DFT results

ordered Mg₀.₄Zn₀.₆Se (I4̄m2) | WC (remark: without LO-TO splitting) | highest-frequency Γ mode without LO–TO splitting 350 1/cm
Si2GeSn (Pmm2) | HISS | atomic volume 23.6 Å³/atom
NaAuSnSe₂ (P2/c) | r2SCAN | calculated lowest direct band-gap energy E_dir 1.879 eV
AuCuSn (Imm2) | r²SCAN+SOC | atomic volume 19.3 Å³/atom
Sr₂OBr₂ (Ibam) | PBEsol | Debye characteristic temperature from elastic data 183.6 K
BaCd₂O₃ (Immm) | PBEsol | Voigt–Reuss–Hill shear modulus 36.76 GPa | VRH-averaged elastic modulus E 98.97 GPa | Hill-averaged Poisson ratio 0.346 | polycrystalline longitudinal elastic wave velocity vl 4.596 km/s | polycrystalline shear wave velocity 2.230 km/s
AgAl₇ (Fm3̄m) | PBEsol+SOC | calculated band gap 0.00 eV
CaO (calcium oxide), -1.6% (111) biaxial strain | DD-RSH-CAM | calculated band gap 7.13 eV; vs lab value: unstrained CaO (NaCl type, Fm-3m): band gap 7.0 eV (approximate value)
Ba₂SeH₂ (I4/mmm) | r2SCAN (remark: doubtful) | hole effective mass mh* harmonically averaged over directions 2.424 m₀
ordered Mg₀.₃₇₅Zn₀.₆₂₅S (P3m1) | r²SCANh | calculated lowest direct band-gap energy E_dir 3.555 eV
W₈AlC₃ (P422) | MACE-MPA-0 (machine-learned potential) | atomic volume 12.7 Å³/atom
Sr2Ca2Mg2Sb3As (Cm) | PBEsol | atomic volume 29.6 Å³/atom
ordered Ga₀.₂Al₀.₈N (I4/m), +1.5% uniaxial strain parallel to [001] | PET-OMAD-S (machine-learned potential) | atomic volume 8.6 Å³/atom
In3AlP2Sb2 (Pm) | HSE12s | atomic volume 28.3 Å³/atom
Ag₃PS₄ (silver thiophosphate) (I4̄2m) | r²SCAN+D4 (remark: doubtful: it includes the strain energy of another functional's geometry) | formation energy per atom -0.30 eV per atom
Sr₄Te₃ (R3̄m), P = 2 GPa | HSE06 | calculated band gap 0.00 eV
Sn₄Si₃C (P3m1) | rSCAN | density of states N(E) averaged over approximately EF ± 0.2 eV 0.086 states/eV per atom
LaYO₂Te (I4mm) | PBEsol | cell length a 3.983 Å | c 12.66 Å | crystal density 6.404 g/cc | average nearest-neighbor distance 2.505 Å
GdTaO₄ (gadolinium tantalate) (P2/c), -1% (001) biaxial strain | TASK | magnetic moment 1.17 μ_B/atom; vs lab value: unstrained GdTaO4 (C2/c): saturation moment per atom 1.147 μB (powder, saturating magnetisation at 2 K and 9 T)
TeP2O6F2 (P-3), +1% biaxial strain in the (0001) plane | rVV10 | atomic volume 14.7 Å³/atom
ordered Cs₁.₅Rb₀.₅Se (P4̄m2) | PET-MAD-S 1.6 (machine-learned potential) | second-order elastic constant C44 3.84 GPa | Hill-averaged Poisson ratio 0.323 | polycrystalline longitudinal elastic wave velocity vl 2.347 km/s | polycrystalline shear wave velocity 1.199 km/s | Debye characteristic temperature from elastic data 109.5 K
SrNiSiGe₂ (Fmm2) | HSE12s | calculated band gap 0.00 eV
Mg₂Sn₃O₈ (C2/m) | SevenNet-l3i5 (machine-learned potential) | atomic volume 12.9 Å³/atom
NiAs-type IrSn, +1.5% (112̄0) biaxial strain, out-of-plane dimension fixed | MACE-MPA-0 (machine-learned potential) (remark: without LO-TO splitting) | highest-frequency Γ mode without LO–TO splitting 145 1/cm
Sc₂AlN₃ (P3̄m1) | HSE03 | calculated lowest direct band-gap energy E_dir 2.857 eV
Sr2AuSb (Amm2) | vdW-DF3-opt2 | Debye characteristic temperature from elastic data 175.9 K
ordered ZnS₀.₂₅Te₀.₇₅ (R3m) | PET-OMat-S (machine-learned potential) | formation energy per atom -0.51 eV per atom
half-Heusler LuNiSb (F-43m) | PBEsol | min. optical phonon freq. at Γ (imag. as negative) 161.8 1/cm | orientation-averaged phonon thermal conductivity at 300 K 12.21 W/(m K) | direction-averaged lattice contribution to the thermal conductivity at 300 K with every element isotopically pure 12.41 W/(m K); vs lab value: thermal conductivity 5.9 W/(m K) (polycrystal, 300 K, less the electrons' part, laser flash)
HfPtSe3Te (P3m1), +0.75% biaxial strain in the (0001) plane | rVV10 | min. optical phonon freq. at Γ (imag. as negative) 23.11 1/cm
Y3Fe2Cd (P4/mmm) | PET-OMat-S (machine-learned potential) | min. optical phonon freq. at Γ (imag. as negative) 52.89 1/cm
Co₂AlGe₂ (P3̄m1) | HSE06 | atomic volume 13.0 Å³/atom
D022 VNi3 (I4/mmm), -0.75% biaxial strain in the (001) plane | r2SCAN | atomic volume 10.8 Å³/atom; vs lab value: unstrained VNi3 (I4/mmm): volume 11.14 Å³/atom (diffraction)